CdPb₆Se₇ in #139, (110) in-plane biaxial strain of -1% by SCAN → calculated bandgap energy 0.69 eV
CsClF₆ in #166, uniaxial strain ∥ [11-20]: -2% by SCAN+rVV10 → strain-induced change in total energy 0.470 meV per atom, applied uniaxial stress (σ > 0 for tension) -0.319 GPa
HgCdSeTe in #156 by revM06 → calculated smallest direct gap 1.574 eV
AuPtLa₂ in #123 by GGA-PBEsol → enthalpy of formation -0.86 eV per atom
Pb₂SeTe in #25, uniaxial strain ∥ [010]: +0.8% by GFN1-xTB (tight binding) → mean atomic volume 29.1 A^3/atom
3C-SiC by r²SCAN → calculated bandgap energy 1.72 eV [measured: band gap = 2.3 eV (β, sphalerite, 298 K)]
LiYOS in P4/nmm by PET-MAD-S 1.6+D3(BJ) (machine-learned potential) → K0 73 GPa
SnZn₂AuCa in #107, in the unit cell of CaAuZn₂Ge by r²SCAN (remark: without LO-TO splitting) → top zone-centre optical mode 219 cm-1
CuZr₂Hf in #123, (001) in-plane biaxial strain of +0.8% by LDA → lowest zone-centre optic mode frequency (negative when imaginary) 93.39 cm-1
AlPdTe₄ in #12, biaxially strained by -2.4% in the (001) plane, cell otherwise fixed by PET-OMAD-S (machine-learned potential) → strain-induced change in total energy 13.24 meV per atom, avg. in-plane stress (+ = tension) -3.793 GPa
AuZrBeLi in #216 by PET-MAD-S 1.6 (machine-learned potential) → mean atomic volume 15.4 A^3/atom
RhPdTi₂La in #107 by r²SCAN → lowest zone-centre optic mode frequency (negative when imaginary) 100.9 cm-1
InAlMo2O8 in P-3m1 by TM → mean atomic volume 15.7 A^3/atom
Ga₂CaSe₄ in #97 by PET-OMAD-S (machine-learned potential) (remark: without LO-TO splitting) → top zone-centre optical mode 282 cm-1
V₃Ba₂O₉ in #4, uniaxial strain ∥ [001]: +0.75% by HSE → mean atomic volume 15.2 A^3/atom [measured: unstrained V3Ba2O9 (P21): volume = 14.70 Å³/atom (diffraction)]
InScN₂ in #141, at 5 gigapascals by r²SCAN → mean atomic volume 11.8 A^3/atom
Ga₃AuLa in #107 by GGA-PBEsol → ρλ product along [001] 23.53 10⁻¹⁶ Ω m²
Cd3Hg2Te5 in Imm2 by GGA-PBEsol (remark: without LO-TO splitting) → top zone-centre optical mode 150 cm-1
Be₄Cd₂S₅Se in #160 by PBE0 (remark: without LO-TO splitting) → top zone-centre optical mode 654 cm-1
Cd₂MgBeTe₄ in #111, biaxially strained by +1.6% in the (001) plane, cell otherwise fixed by GGA-PBEsol (remark: without LO-TO splitting) → top zone-centre optical mode 388 cm-1
Sc2NiAs in Amm2 by r2SCAN+rVV10 → density of states N(E) averaged over approximately EF ± 0.2 eV 0.525 states/eV per atom, average Fermi velocity 3.062 10⁵ m/s
SnNa₂GeI₆ in #146 by HISS (remark: doubtful: this method may have relaxed the cell to another structure than the given one) → lowest zone-centre optic mode frequency (negative when imaginary) 21.98 cm-1
AlB2-type HfB₂ by HSE → mean atomic volume 9.9 A^3/atom [measured: volume = 9.90 Å³/atom (diffraction)]
LiNaKSb in #160 by MACE-MPA-0 (machine-learned potential) → K0 15 GPa
Ca4TaSbN6 in C2 by EV93 → average electronic part of the relative permittivity 5.660, zero-frequency electronic refractive index (directional average) 2.379
CuNiRuTa in #119 by HSE → calculated bandgap energy 0.00 eV
ZnAu₂Sc₂In₃ in #115 by r²SCAN → volumetric mass density 9.354 g/cm³, mean distance to the closest neighbouring atom 2.956 angstrom, unit-cell parameter a 4.418 angstrom, unit cell dimension c 8.129 angstrom, ⟨d⟩ from the In site to its 14 NNs 3.206 angstrom
SnZrSSe₃ in #156, at 1.5 gigapascals by r2SCAN+D3(BJ)-ATM → mean atomic volume 24.3 A^3/atom
InLuN₂ in #141 by GGA-PBEsol → enthalpy of formation -0.88 eV per atom
Ti₂ZrScSb₂ in #107 by MACE-MPA-0 (machine-learned potential) → K0 103 GPa
Ru₄La₄Si₃Ge in #107 by PET-MAD-S 1.6 (machine-learned potential) (remark: without LO-TO splitting) → top zone-centre optical mode 323 cm-1
Sr3Sc2O5Te in P4/mmm by GGA-PBEsol → K0 89 GPa